Simulation summary

Q: What does HSE06 give for tetragonal TiIrAgAl6 [P4mm, no. 99]?
A: The electronic density of states near the Fermi level (within about 0.2 eV) is 0.308 states/eV per atom.

Experimentally, FePt (P4/mmm) has an ordered moment of 2.8 μB (for Fe, by neutron diffraction, on a bulk sample).
Q: What does SCAN give for L10 iron platinum (at 6 GPa)?
A: The electronic density of states near the Fermi level (within about 0.2 eV) is 0.564 states/eV per atom, the ⟨vF⟩ is 5.825 10⁵ m/s, the spin polarization near the Fermi level is -50.57 % and the maximum local spin moment is 3.206 Bohr magnetons.

Q: What does r2SCAN give for Sc2PdAg [Fm-3m] (remark: without LO-TO splitting)?
A: The highest-frequency Γ mode without LO–TO splitting is 229 cm^-1.

Task: estimate the LDA result for GaAlBAs3 [Imm2].
Answer: electron band mass 0.35 m0